Benchmark for InVO4 (Cmcm)

Highest zone-center phonon (calculated without LO-TO splitting). Calculations give 892.8 cm⁻¹ with BLYP, 978 cm⁻¹ with DFT-HSE06, 931.1 cm⁻¹ with DFT-PBEsol, 965 cm⁻¹ with r2SCANh, 922.1 cm⁻¹ with PET-OMAD-S (machine-learned potential), 896.8 cm⁻¹ with PET-OMat-S (machine-learned potential) and 943 cm⁻¹ with DFT-r2SCAN. Measurements give 918 cm⁻¹ (Raman).

Volume. Calculations give 13.81 Å³/atom with LAK, 13.43 Å³/atom with PET-MAD-S 1.6+D3(BJ) (machine-learned potential), 13.44 Å³/atom with r2SCANh, 13.75 Å³/atom with mBEEF, 13.06 Å³/atom with DFT (LDA), 13.41 Å³/atom with r2SCAN+D4, 13.62 Å³/atom with DFT-HSE06, 13.56 Å³/atom with DFT-r2SCAN, 13.45 Å³/atom with SCAN, 14 Å³/atom with rVV10, 13.6 Å³/atom with PBE0, 13.57 Å³/atom with DFT-PBEsol, 14.45 Å³/atom with MACE-MPA-0 (machine-learned potential) and 13.58 Å³/atom with MS2. Experiment gives 13.53 Å³/atom (diffraction).

Bulk modulus. Calculations give 87.5 GPa with DFT-r2SCAN, 78.2 GPa with LDA, Reuss's bound, as under hydrostatic pressure, 75.7 GPa with PBEsol, Reuss's bound, as under hydrostatic pressure, 77.5 GPa with rVV10, 78.2 GPa with DFT-PBE, 70.4 GPa with RPBE, Reuss's bound, as under hydrostatic pressure, 81.89 GPa with DFT-PBEsol, 71.8 GPa with revTPSS, Reuss's bound, as under hydrostatic pressure, 70.1 GPa with PET-OMat, Reuss's bound at 300 K, on a structure that the potential relaxed and DFT didn't, 90.6 GPa with PBE0, 87 GPa with r2SCAN+U, 86.1 GPa with DFT (LDA), 90.27 GPa with DFT-HSE06 and 78.1 GPa with revTPSS. Measurements give 69 GPa (powder, synchrotron X-ray diffraction in a diamond-anvil cell).